[DFT-PBE] monoclinic AlGaO3 in C2/m, monoclinic: calculated band gap = 3.10 eV; vs experiment: AlGaO3 (alloy, R-3c): band gap = 6.45 eV (film, XPS energy-loss onset)
[SevenNet-l3i5 (machine-learned potential)] NbCrC in P3m1, trigonal: G_VRH = 50.90 GPa, E_VRH = 141.3 GPa, elastic constant C11 = 273.9 GPa, elastic constant C12 = 155.2 GPa, elastic constant C13 = 180.6 GPa, elastic constant C33 = 341.9 GPa
[DFT-PBE] PdSe in Fm-3m: bulk elastic modulus = 106 GPa
[revPBE] cubic Laves phase ZrV2: calculated band gap = 0.00 eV; vs experiment: band gap = 0 eV (a metal, no gap)
[GFN1-xTB (tight binding)] VSi5C6 in P-4m2, +2.25% uniaxial strain along [001], other dimensions held: DOS near E_F (about ±0.4 eV) = 0.395 states/eV per atom, strain energy = 4.376 meV/atom, applied uniaxial stress (σ > 0 for tension) = 5.340 GPa
[DFT-r2SCAN] spinel CdAl2O4 in Fd-3m: D_calc = 5.190 g/cm^3, ⟨d_NN⟩ = 1.965 angstrom, a-axis lattice constant = 8.385 angstrom, average of the 6 shortest interatomic distances from the Al site = 1.940 angstrom
[optB86b-vdW] PdNiGe2 in Pmn21, orthorhombic, -2.4% biaxial strain parallel to (010): DOS near E_F (about ±0.2 eV) = 0.277 states/eV per atom, strain energy = 7.029 meV/atom, avg. in-plane stress (+ = tension) = -3.144 GPa
[PW91] copper aluminum selenide in Amm2, orthorhombic: DOS near E_F (about ±0.2 eV) = 0.200 states/eV per atom, average electron speed at the Fermi level = 8.432 10⁵ m/s
[LAK] D019 V3Sn in P63/mmc: DOS near E_F (about ±0.2 eV) = 1.003 states/eV per atom
[AM05] cubic BaZrO3 in Pm-3m, +4.5% biaxial strain in the (001) plane: calculated band gap = 2.80 eV; vs experiment: unstrained BaZrO3 (perovskite, Pm-3m): band gap = 5.0 eV (powder, optical spectroscopy)
[DFT (LDA)] W2C in P-31m, +1.5% biaxial strain in the (0001) plane: DOS near E_F (about ±0.2 eV) = 0.591 states/eV per atom
[DFT-PBEsol] ordered Si0.5Ge0.5 in P-3m1, trigonal, -2.4% biaxial strain parallel to (0001): softest optical mode frequency at q = 0 (negative if unstable) = 52.60 cm⁻¹
[r2SCAN0] melilite-type Ba2CoSi2O7, ferromagnetic (100) sheets with alternating magnetization: magnetic moment = 0.00 μB/atom
[DFT-PBEsol] Sc2WN2O2 in P-6m2, hexagonal: DOS near E_F (about ±0.2 eV) = 0.335 states/eV per atom
[RPBE+D3+SOC] silver aluminium oxide in R3m, rhombohedral, under 4.5 GPa pressure: calculated direct gap E_g,dir = 1.729 eV
[TPSS] ordered AlP0.5As0.5 in F-43m, cubic (remark: doubtful: it includes the strain energy of another functional's geometry): heat of formation = -0.56 eV/atom